When the copper aluminum indium selenide Cu2AlInSe4 (space group I-4) is calculated with PBEsol, the lowest optical-branch frequency at the BZ center (negative for an imaginary mode) is 57.95 1/cm, the mean κ_lat (T = 300 K) is 5.892 W/(m K), the κL perpendicular to c at room temperature is 5.927 W/(m K), the lattice thermal conductivity parallel to c (300 K) is 5.822 W/(m K) and the isotopically pure lattice thermal conductivity κ_pure at room temperature, averaged over x, y and z is 5.942 W/(m K). When AsBr5Sn4 (space group C2/m) is calculated with PET-OMat-S (machine-learned potential), the V/N is 36 A^3/atom. We ran r2SCAN on Br4I2InNaSr2 (space group P1) and found that its V/N is 40 A^3/atom. We ran r2SCAN on Al2Co2GeSi (space group Imma) and found that its V/N is 14 A^3/atom. We ran PET-MAD-S 1.6 (machine-learned potential) on the beryllium magnesium selenide BeMg3Se4 (space group I-42m) and found that its lowest optical-branch frequency at the BZ center (negative for an imaginary mode) is 92.40 1/cm. We ran vdW-DF3-opt2 on ClCuS2 (space group C222_1) and found that its V/N is 22 A^3/atom. When K2PtCl6-type rubidium hexachlorotitanate(IV) is calculated with PBEsol (remark: without LO-TO splitting), the maximum zone-center phonon frequency (no LO-TO splitting) is 330 1/cm. When HIOSr (space group P6_3mc) (-3% biaxial strain in (0001), no Poisson relaxation) is calculated with HSE06, the theoretical E_gap is 4.6 eV. When Ge2O8ScTa (space group I-4) is calculated with r²SCAN+D3(BJ)-ATM, the theoretical E_gap is 4.1 eV. When Sn7C (space group Pmm2) (-0.75% uniaxial strain along [001]) is calculated with r2SCAN, the first-shell C bond distance (max.) is 2.425 Å and the mean lateral strain ε_lat is 0.262 %. When the lithium sodium indium chloride Li2NaInCl6 (space group R3) is calculated with r2SCAN, the ε(0) is 9. When Ca2SSe (space group R-3m) (under uniaxial strain of +0.75% in the [0001] direction) is calculated with r2SCAN, the unit-cell parameter a is 4.108 Å, the lattice constant c is 20.34 Å, the volumetric mass density is 3.204 g/cc, the mean nearest-neighbor separation is 2.898 Å, the minimum distance from Ca to its nearest neighbors is 2.881 Å and the first-shell Ca bond distance (max.) is 2.950 Å. We ran PBEsol on Cu3InFe2S6 (space group C2) (remark: not the ground state) and found that its V/N is 18 A^3/atom. We ran r2SCAN on famatinite (Cu3S4Sb) (+2.4% biaxial strain in (100), no Poisson relaxation) (remark: without LO-TO splitting) and found that its maximum zone-center phonon frequency (no LO-TO splitting) is 291 1/cm. When Cu3S4Sb (I-42m) is measured, the highest zone-centre phonon is 344 cm⁻¹ (film, Raman). We ran MACE-MPA-0 (machine-learned potential) on AuCu5Sn2 intermetallic (space group Amm2) and found that its shear modulus (VRH average) is 23.25 GPa, its Young's modulus (Voigt–Reuss–Hill average) is 64.66 GPa, its ν (Hill average) is 0.391, its polycrystalline longitudinal sound velocity is 3.583 km/s, its shear sound speed (polycrystalline) is 1.517 km/s and its Debye temperature (elastic) is 205.0 K. We ran BEEF-vdW on InB4AsSb4 (space group R3m) and found that its heat of formation is 0.3 eV/atom. When In3Na3S5Se (space group P31m) is calculated with DD-r²SCANH, the theoretical E_gap is 3.4 eV. When ClI3S4Sb4 (space group Cm) is calculated with HSE06+D3(BJ), the theoretical min. direct gap is 1.668 eV. When the magnesium zinc selenide Mg3Zn4Se7 (space group R3m) is calculated with PET-OMat-S (machine-learned potential), the K0 is 50 GPa. We ran LDA on Ta4Ti2C3 (space group P31m) (remark: doubtful: it includes the strain energy of another functional's geometry) and found that its heat of formation is -0.7 eV/atom. We ran vdW-DF-C09 on AsB2P (space group R3m) (periodic 4/4 multilayer) and found that its theoretical E_gap is 0.9 eV. We ran PET-MAD-S 1.6 (machine-learned potential) on Al5N2P3 (space group R3m) (remark: without LO-TO splitting) and found that its maximum zone-center phonon frequency (no LO-TO splitting) is 726 1/cm. We ran r2SCAN on the indium aluminum gallium antimonide In3Al2GaSb6 (space group P31m) (-0.75% (0001) biaxial strain) and found that its V/N is 32 A^3/atom. When Hf2MoCu intermetallic (space group P4/mmm) (at the lattice parameters of Hf2MoPt) is calculated with HSE06, the theoretical E_gap is 0.0 eV. When Pb4SSe4Zn (space group R3m) is calculated with HSE06, the theoretical E_gap is 1.2 eV. We ran rVV10 on 1T-NbTe2 (space group P-3m1) and found that its V/N is 28 A^3/atom. In the lab, NbTe2 (C2/m) shows a volume of 26.20 Å³/atom (diffraction). We ran PBEsol on the rubidium yttrium scandium sulfide Rb2YScS4 (space group P2/m) and found that its shear sound speed (polycrystalline) is 2.903 km/s and its Debye temperature (elastic) is 328.0 K. When the sodium lithium strontium phosphide Na2Li2SrP2 (space group R-3m) is calculated with HSE06, the average electron effective mass is 0.40 m_0. When LiNOPb (space group R3m) is calculated with TASK, the harmonic average of the effective mass of holes over crystal directions is 1.293 m_0. When TaPd intermetallic (space group P4/nmm) is calculated with LAK, the DOS within ~0.2 eV of EF is 0.466 states/eV per atom and the mean Fermi velocity ⟨vF⟩ is 5.362 10⁵ m/s. We ran r2SCAN on Ta3Cr (space group Immm) and found that its volumetric mass density is 15.03 g/cc, its mean nearest-neighbor separation is 2.673 Å, its unit-cell parameter a is 3.170 Å, its unit-cell edge length b is 4.590 Å, its lattice constant c is 9.032 Å and its mean distance d_avg of the 14 nearest atoms from the Ta site is 2.964 Å. When Hg3MgS2Se2 (space group R3m) (at the lattice parameters of MgCd3S2Se2) is calculated with MACE-MPA-0 (machine-learned potential), the lowest optical-branch frequency at the BZ center (negative for an imaginary mode) is 15.09 1/cm.